First-principles data

- tetragonal LuTaO4 (space group I41/a, no. 88): DFT-HSE06 crystallographic density Dx 9.689 g/cm³, average distance from each atom to its closest neighbor 1.949 Å, lattice constant a 5.153 Å, c-axis length 10.84 Å, ⟨dNN⟩ (Ta site, 4-fold coordination) 1.878 Å; vs experiment: LuTaO4 (phase not stated): density = 9.75 g/cm³
- orthorhombic Ga4AlP2As3 (space group Imm2, no. 44), -1.2% equibiaxial strain in (010): DFT-HSE06 strong-absorption edge at α = 10 × 10⁴ cm⁻¹ 3.001 eV, optical reflectivity at a wavelength of 589 nm 29.01 %, n(589 nm) 3.335, n(193 nm) 1.918, imaginary refractive index (193 nm) 2.922
- UPtIn (space group P-62m), +3% biaxial strain in the (10-10) plane: DFT-r2SCAN density of states within about 0.2 eV of the Fermi energy 0.971 states/eV per atom, degree of spin polarisation around EF 51.00 %, maximum local spin moment 2.423 μ_B
- tetragonal PaAsSe (space group P4/nmm, no. 129): DFT-r2SCAN (remark: doubtful) formation enthalpy -1.32 eV/atom
- tetragonal Sr2IrPtSi2 (space group P-4m2, no. 115): PET-OMat-S (machine-learned potential) formation enthalpy -0.74 eV/atom
- orthorhombic C2F3N (space group Cmc21, no. 36), pressure: 3 GPa: PET-OMat-S+D3(BJ) (machine-learned potential) volume per atom 12.1 Å3/atom
- SbSeI (space group P63mc): MS1 (remark: doubtful: it includes the strain energy of another functional's geometry) formation enthalpy -0.30 eV/atom; vs experiment: SbSeI (Pnma): formation enthalpy = -0.2671 eV/atom (powder, 298 K, electromotive force)
- trigonal Ga2AlN2Sb (space group P3m1, no. 156): RPA@r2SCAN formation enthalpy -0.47 eV/atom